Simulation summary

| Crystal | Symmetry | Case | Method | Result | measured |
|---|---|---|---|---|---|
| nickel silicide Ni4Si | #129 | - | DFT (r2SCAN) | electronic density of states near the Fermi level (within about 0.2 eV) 0.966 states/eV per atom; spin polarization near the Fermi level -57.46 %; largest on-site spin moment 0.553 μB | - |
| ruthenium cobalt silicide RuCo4Si5 | #65 | - | LDA (VWN) | electronic density of states near the Fermi level (within about 0.2 eV) 0.731 states/eV per atom; spin polarization near the Fermi level -17.03 %; largest on-site spin moment 0.335 μB | - |
| Ca2CuAgCoO2S2 | I-4m2 | - | DFT-PBEsol | electronic density of states near the Fermi level (within about 0.2 eV) 0.475 states/eV per atom; spin polarization near the Fermi level -74.09 %; largest on-site spin moment 1.623 μB | - |
| Sr2FeTaO6 | P4/mmm | +2% biaxial strain in the (001) plane | v2-sregTM | electronic density of states near the Fermi level (within about 0.2 eV) 0.220 states/eV per atom; spin polarization near the Fermi level -46.87 %; largest on-site spin moment 3.736 μB | - |
| W3B4 | Immm | - | DFT-PBEsol | electronic density of states near the Fermi level (within about 0.2 eV) 0.375 states/eV per atom | - |
| intermetallic NiPt | #38 | +1% axial strain in the [001] direction | TASK | electronic density of states near the Fermi level (within about 0.2 eV) 1.377 states/eV per atom; spin polarization near the Fermi level -80.53 %; largest on-site spin moment 0.980 μB | unstrained Ni0.5Pt0.5 (alloy, Fm-3m): ordered moment = 0.28 μB (for Ni, magnetic diffuse neutron scattering) |
| LaFeGa5 | P4/mmm | on the lattice of UFeGa5 | HSE03 | electronic density of states near the Fermi level (within about 0.2 eV) 0.346 states/eV per atom | - |
| intermetallic V2W2Mo3 | #12 | - | DFT (r2SCAN) | electronic density of states near the Fermi level (within about 0.2 eV) 0.484 states/eV per atom | - |